Simulation summary

At the LC-ωPBE level, alpha-AlAgO2 shows a calculated band gap of 8.34 eV. Experiment gives it a band gap of 3.2 eV (3-layer polytype, powder, diffuse reflectance).
At the r²SCAN level, Ga3InBa in I-4m2, tetragonal ((001) plane strained biaxially by +3%) shows a lattice parameter along the a axis of 4.819 Å, a c lattice constant of 10.80 Å, a density ρ of 6.108 g/cm^3, an average nearest-neighbor distance of 2.866 Å, a shortest In nearest-neighbour distance of 2.798 Å and a longest In bond length in the first coordination shell of 2.798 Å.
At the GGA-PBEsol level, Pb2Fe in Fmmm, orthorhombic shows a V/N of 21.1 A^3/atom.
According to HSE06, SrCa2Cl6 in P-62m, hexagonal (at the lattice parameters of Ca2SrBr6) (remark: without LO-TO splitting) has a highest Γ-point phonon frequency of 185 cm⁻¹.
According to PET-OMAD-S (machine-learned potential), Cs3K2AuSb2 in R-3m (+1.2% biaxial strain in the (0001) plane) has a V/N of 40.2 A^3/atom.
At the GGA-PBEsol level, CdPt4Ba in F-43m, cubic ((001) plane strained biaxially by -1%) shows a lowest optical-branch frequency at the BZ center (negative for an imaginary mode) of 61.52 cm⁻¹.
According to GGA-PBEsol, PbLiCsF6 in P312, trigonal has a lowest optical-branch frequency at the BZ center (negative for an imaginary mode) of 46.12 cm⁻¹, a mean clamped-ion dielectric constant of 2.179, a direction-averaged n(0) of 1.476 and a birefringence Δn (n_e − n_o) of -0.017.
At the r²SCAN+D3(BJ) level, In4Se5S in Cm, monoclinic (+2.4% strain applied along the [010] axis) shows a calculated band gap of 0.77 eV.